First-principles data

- Ga3BP3Sb in Amm2: HSE06 calculated direct band gap 1.546 eV
- AlLaO$_3$ in P6$_3$/mmc: HSE06 calculated direct band gap 5.016 eV; vs experiment: AlLaO3 (rhombohedral perovskite, R-3c): band gap = 5.5 eV (single crystal, 300 K, VUV optical absorption)
- 2H-CSi in P6$_3$mc: SCAN calculated direct band gap 4.495 eV; vs experiment: CSi (3C, F-43m): smallest direct gap = 6.0 eV (298 K)
- ZnMoO4 in P2/c: LDA calculated direct band gap 2.152 eV; vs experiment: band gap = 3.22 eV (wolframite)
- 15R-SZn, +1.5% biaxial strain in the (0001) plane: r2SCAN (remark: doubtful: a label or description may not fit the structure that was computed) calculated direct band gap 2.669 eV; vs experiment: unstrained SZn (cubic, F-43m): band gap = 3.68 eV (298 K)
- AlBN$_2$ in P$\bar{4}$m2, at 4 GPa: SCAN calculated direct band gap 3.664 eV
- AlAsIn$_4$Sb$_4$ in Imm2: r²SCANh calculated direct band gap 0.665 eV
- Na$_2$O$_4$Se in I$\bar{4}$2m, on the lattice of Na2TeO4: GLLB-SC calculated direct band gap 7.910 eV
- BiGe$_2$SbTe$_5$ in R3m: r²SCAN+rVV10 calculated direct band gap 0.293 eV
- As$_3$B$_2$Ga in Imm2: DSH calculated direct band gap 1.467 eV
- rhombohedral BaO$_3$Ti in R3m, +1% uniaxial strain along [11-20]: DD-PBE0 calculated direct band gap 4.067 eV; vs experiment: unstrained BaO3Ti (tetragonal, P4mm): smallest direct gap = 3.05 eV (single crystal, 298 K, from k^2 extrapolation, optical absorption edge)
- BePSb$_3$Sn$_2$Zn in P1: HSE06 calculated direct band gap 0.826 eV, harmonic mean of the directional hole effective masses 0.124 m₀
- Cl$_3$HgINa$_2$ in P1, on the lattice of Ag2HgCl3I: r2SCAN calculated direct band gap 2.910 eV
- As$_3$Ba$_4$PZn$_2$ in Cm: PBEsol0 calculated direct band gap 1.962 eV
- rock-salt OSr, at 12 GPa: GW (G0W0@LDA) calculated direct band gap 5.295 eV; vs experiment: OSr (NaCl structure, Fm-3m) at ambient pressure: smallest direct gap = 5.79 eV (2 K, at X)
- LaSc5O9 in Cm, -2.4% uniaxial strain along [010], other dimensions held: HSE06 calculated direct band gap 4.886 eV